r2SCAN gives CuZnO2 [P3m1] a volume of 11.5 Å³ per atom.
Experimentally, unstrained Bi2LaLi3 (P-3m1) has a = 4.701, c = 7.543 Å (200 K, diffraction). PBEsol gives Bi₂LaLi₃ [P3̄m1, #164] (-2% biaxial strain in the (0001) plane) a lattice constant a of 4.593 Å, a lattice constant c of 7.539 Å, a density of 6.965 g/cm³, a mean distance to the nearest neighbour of 2.863 Å, a shortest distance from La to its first shell of neighbours of 3.285 Å and a longest distance from La to its first shell of neighbours of 3.784 Å.
Experiment gives unstrained Fe2Zr (C15, Fd-3m) a saturation moment per atom of 1.07 μB. PBEsol predicts that C15 Fe₂Zr [Fd3̄m, #227] (-0.75% uniaxial strain along [110]) has a net magnetic moment of 0.98 μB per atom.
PBEsol predicts that AsAuK₂ [Cmcm, #63] (-1% biaxial strain in the (001) plane) has an energy relative to the unstrained cell of 0.918 meV/atom and a mean in-plane stress, positive in tension of -0.507 GPa.
PBEsol predicts that zinc-blende CdTe [F-43m] (+1% biaxial strain in the (110) plane, other dimensions held) has a mean distance to the nearest neighbour of 2.828 Å, a shortest distance from Cd to its first shell of neighbours of 2.828 Å and a longest distance from Cd to its first shell of neighbours of 2.833 Å.
Measurements on GeS (Pnma) find a band gap of 1.6 eV. LDA gives orthorhombic germanium monosulfide [Pnma, #62] (remark: doubtful: it relaxed to a cell whose proportions differ from the given one's by over 8%) a calculated band gap of 0.74 eV.
PBE predicts that Cs₂I₆InLi [P4/mmm, #123] (at 1 GPa) has a density of states within about 0.2 eV of the Fermi level of 0.236 states/eV per atom.
When unstrained ZrO2 (tetragonal, P42/nmc) is measured, the band gap is 5.8 eV. PBEsol predicts that t-zirconium dioxide (-2.25% uniaxial strain along [110], other dimensions held) has a calculated band gap of 4.01 eV.
In the lab, BaClF (P4/nmm) at ambient pressure shows a volume of 23.25 Å³/atom (diffraction). LDA gives BaClF [F4̄3m, #216] (at 4 GPa) a volume of 23.7 Å³ per atom.
SevenNet-l3i5 (machine-learned potential) predicts that Si₂TiZr [Pmc2₁, #26] (+2.4% biaxial strain in the (001) plane, other dimensions held) has an energy relative to the unstrained cell of 18.52 meV/atom and a mean in-plane stress, positive in tension of 7.039 GPa.
r2SCAN gives molybdenum(VI) oxide [Pna2₁, #33] (+1.5% shear strain between [001] and [010]) (remark: doubtful) a hole mass (harmonic mean over directions) of 3.354 m_e.
When unstrained Zn3As2 (I41/acd) is measured, the band gap is 1.0 eV. HSEsol gives zinc arsenide [P4₂/nmc, #137] (on the lattice of Zn3P2) (remark: doubtful: a control may not isolate what it is meant to, or may not be quite as described) a calculated smallest direct gap of 0.683 eV.
MACE-MPA-0 (machine-learned potential) predicts that thallium indium disulfide-II has a lowest optical phonon at the zone centre (negative if imaginary) of 28.65 cm⁻¹.
SevenNet-l3i5 (machine-learned potential) gives NaLiO2 [P63/mmc] a volume of 10.8 Å³ per atom.
As measured, Al2Ru (Fddd) has a band gap of 0.3 eV (polycrystal, 95% dense, Arrhenius fit of resistivity above 500 K). revPBE predicts that Al₂Ru [P3̄m1, #164] has a calculated band gap of 0.00 eV.
PBE predicts that BaBiHfSb [R3m, #160] has a volume of 33.6 Å³ per atom.
PBEsol predicts that CuN₂Ti [P6₃/mmc, #194] (on the lattice of CuMoN2) (remark: doubtful) has a density of states within about 0.2 eV of the Fermi level of 0.729 states/eV per atom.
PBEsol predicts that BeS₂SeZn₂ [Imm2, #44] has a volume of 18.4 Å³ per atom.
LDA gives Hf₃O₈Sn [P4̄m2, #115] a mean electron effective mass of 0.45 electron masses.
vdW-DF-cx predicts that INi₂P [P6̄m2, #187] has a bulk modulus of 99 GPa.
As measured, BN (hexagonal (layered), P63/mmc) has a smallest direct gap of 6.42 eV (film, 300 K, photocurrent excitation spectroscopy). HSE06@PBE gives wurtzite boron nitride (+1.5% biaxial strain in the (0001) plane) a calculated smallest direct gap of 9.644 eV.
PBE predicts that CoRuTaTi [P4mm, #99] (remark: doubtful) has a net magnetic moment of 0.39 μB per atom.
HSE06@PBE predicts that Li6ZnO4 [P42/nmc] has a calculated smallest direct gap of 5.317 eV.
In experiments on unstrained NaH (Fm-3m), the highest zone-centre phonon is 500.3 cm⁻¹ (powder, zone-centre TO phonon). PET-OMat-S (machine-learned potential) predicts that rocksalt sodium hydride (+1% biaxial strain in the (001) plane) (remark: without LO-TO splitting) has a highest zone-center phonon frequency of 510 cm⁻¹.